Computed values

Within r2SCAN+SOC, Y2ScZn (space group P4mm) is found to have an average volume per atom of 26.0 Å³/atom.
herzenbergite (SnS) (+2.4% biaxial strain in the (010) plane) was studied in r²SCAN, where its maximum first-shell bond length around sulfur equals 2.640 Å.
Experimentally, CoCu2Sr2O2S2 (I4/mmm) has an ordered moment of 3.81 μB (for Co, powder neutron diffraction). CoCu<sub>2</sub>Sr<sub>2</sub>O<sub>2</sub>S<sub>2</sub> (space group I4/mmm) was studied in r²SCAN (remark: doubtful: the run may have ended in a false, metastable or unconverged electronic or spin state), where its D(E) averaged from about 0.2 eV below to about 0.2 eV above E<sub>F</sub> equals 0.236 states/eV per atom, its spin polarization ratio near the Fermi energy equals -77.10 % and its maximum local spin moment equals 2.109 μB.
Within r2SCAN+D3(BJ), Sn<sub>2</sub>Al<sub>3</sub>RhZr<sub>3</sub> (space group P-62m) is found to have an average volume per atom of 19.1 Å³/atom.